C5H8Cu2N4 (Pna21): theory against experiment

### Volume
| source | value | notes |
|---|---|---|
| r2SCAN+rVV10 | 10.17 Å³/atom | calculated |
| measured | 10.85 Å³/atom | diffraction |